1. LaPrCl6 (space group P-6), +0.8% biaxial strain in the (0001) plane: PBEsol strain normal to the (0001) plane -0.681 %
2. c-Si: WC shear modulus (Hill average) 59.18 GPa, Young's modulus (Hill average) 145.7 GPa, elastic constant C11 150.1 GPa, elastic constant C12 60.21 GPa, elastic constant C44 71.18 GPa [observed: shear modulus 66.6 GPa (isotropic aggregate from single-crystal elastic constants), Young's modulus 170 GPa (single crystal, bulk value), C11 166 GPa (diamond, single crystal, pure), C12 63.93 GPa (298 K), C44 79 GPa (298 K)]
3. CoFe (space group Pm-3m): PBE (remark: doubtful) mean Fermi velocity 3.982 10⁵ m/s
4. tetragonal Ti$_2$Cd (space group #139), on the lattice of Hf2Cd: MACE-MPA-0 (machine-learned potential) (remark: without LO-TO splitting) highest zone-center phonon 231 cm-1
5. trigonal ordered Ga$_{0.75}$Al$_{0.25}$As$_{0.25}$Sb$_{0.75}$ (space group #156): r2SCAN density of states within about 0.2 eV of the Fermi level 0.026 states/eV per atom
6. HfZrO4 (space group P-4m2), +0.8% uniaxial strain along [001]: PBEsol lattice constant a 3.566 Å, lattice constant c 5.195 Å, density 8.387 g/cm³, mean distance to the nearest neighbour 2.064 Å, shortest distance from O to its first shell of neighbours 2.058 Å, longest distance from O to its first shell of neighbours 2.069 Å
7. Au2HgSiTe4 (space group I-42m): WC volume 31.1 Å³/atom
8. trigonal CaTiMoO$_6$ (space group #149), -2% uniaxial strain along [0001]: r2SCAN volume 12.5 Å³/atom
9. cubic ScAg$_3$C (space group #221): MACE-MPA-0 (machine-learned potential) formation energy 0.60 eV/atom
10. monoclinic ordered Sn$_{0.125}$Si$_{0.875}$ (space group #6), -0.5% biaxial strain in the (001) plane: PET-MAD-S 1.6 (machine-learned potential) energy relative to the unstrained cell 0.453 meV/atom, mean in-plane stress, positive in tension -0.674 GPa
11. monoclinic ordered Hf$_{0.4}$Ti$_{0.6}$N (space group #12): r2SCAN density of states within about 0.2 eV of the Fermi level 0.388 states/eV per atom
12. Sc3In2N5 (space group Immm): PET-OMat-S (machine-learned potential) shear modulus (Hill average) 114.4 GPa, Young's modulus (Hill average) 282.9 GPa
13. Sn3PtS8 (space group R-3m), +1.6% biaxial strain in the (0001) plane: vdW-DF (remark: without LO-TO splitting) highest zone-center phonon 304 cm-1
14. cubic GeC$_7$ (space group #215), -0.5% biaxial strain in the (001) plane: PBEsol electron effective mass 0.43 m_e
15. tetragonal Ge$_3$C (space group #115): MACE-MPA-0 (machine-learned potential) (remark: doubtful: it relaxed to a cell whose proportions differ from the given one's by over 8%) elastic constant C44 45.65 GPa, Poisson's ratio (Hill average) 0.370, Vickers hardness (empirical estimate) 5.654 GPa, longitudinal speed of sound in a polycrystal 5.638 km/s, transverse speed of sound in a polycrystal 2.559 km/s, elastic Debye temperature 336.1 K
16. monoclinic ordered Cd$_{0.75}$Hg$_{0.25}$Te (space group #8), -1% biaxial strain in the (100) plane: MACE-MPA-0 (machine-learned potential) energy relative to the unstrained cell 1.499 meV/atom, mean in-plane stress, positive in tension -0.658 GPa
17. tetragonal LiMg (space group #123), on the lattice of LiBi: r2SCAN density of states within about 0.2 eV of the Fermi level 0.401 states/eV per atom, mean Fermi velocity 10.17 10⁵ m/s, elastic constant C11 33.50 GPa, elastic constant C12 -0.41 GPa, elastic constant C13 12.47 GPa, elastic constant C33 9.75 GPa
18. tetragonal Co$_2$NiSi$_6$ (space group #139), -0.8% biaxial strain in the (110) plane: PET-OMAD-S (machine-learned potential) volume 12.5 Å³/atom
19. D019 Fe$_3$Sn (space group #194), spins ferromagnetic: PBE magnetic moment 1.73 μB/atom [observed: Fe3Sn (P63/mmc): net moment 1.7 μB/atom (at 2 K, by SQUID magnetometry, on a single crystal)]
20. ε-FeSi (space group #198): PBE volume 11.0 Å³/atom
21. CdF2 (space group P42/mnm): PBE+U (remark: without LO-TO splitting) highest zone-center phonon 431 cm-1 [observed: CdF2 (Fm-3m): highest zone-centre phonon 315 cm⁻¹ (300 K, Raman scattering)]
22. Sb2STe2, sheet, -2.4% biaxial strain in its plane: r2SCAN (remark: doubtful) electron effective mass 0.18 m_e
23. tetragonal KNaMgF$_4$ (space group #107): revPBE+D3(BJ) (remark: doubtful) hole mass (harmonic mean over directions) 4.086 m_e
24. tetragonal LiTaO$_3$ (space group #127): PBE formation energy -2.60 eV/atom [observed: LiTaO3 (hexagonal, R3c): formation enthalpy -1419.2 kJ/mol (298 K)]
25. orthorhombic ordered W$_{0.5}$Mo$_{0.5}$ (space group #65), +2% biaxial strain in the (010) plane, other dimensions held: PBE density of states within about 0.2 eV of the Fermi level 0.556 states/eV per atom, mean Fermi velocity 7.343 10⁵ m/s, energy relative to the unstrained cell 23.79 meV/atom, mean in-plane stress, positive in tension 11.65 GPa
26. rutile IrO$_2$: LDA density of states within about 0.2 eV of the Fermi level 0.497 states/eV per atom
27. tetragonal PbTiO$_3$ (space group #99): GW (G₀W₀@LDA) theoretical band gap 3.53 eV
28. LiMg2Zn (space group Fm-3m): vdW-DF-C09 density of states within about 0.2 eV of the Fermi level 0.247 states/eV per atom, mean Fermi velocity 11.22 10⁵ m/s, shear modulus (Hill average) 39.03 GPa, Young's modulus (Hill average) 93.47 GPa, elastic constant C11 76.54 GPa, elastic constant C12 38.96 GPa
29. hexagonal ordered Mg$_{0.5}$Zn$_{0.5}$O (space group #187), -1% biaxial strain in the (10-10) plane: LDA energy relative to the unstrained cell 1.462 meV/atom, mean in-plane stress, positive in tension -1.803 GPa
30. orthorhombic Fe$_5$CoB$_6$ (space group #38), +2.4% biaxial strain in the (100) plane: WC magnetic moment 0.65 μB/atom
31. trigonal LaYAl$_2$O$_6$ (space group #164), on the lattice of LaScAl2O6: SCAN electron effective mass 0.42 m_e
32. tetragonal Pb$_6$S$_3$Se$_2$Te (space group #123), at 1 GPa: PBE theoretical smallest direct gap 0.355 eV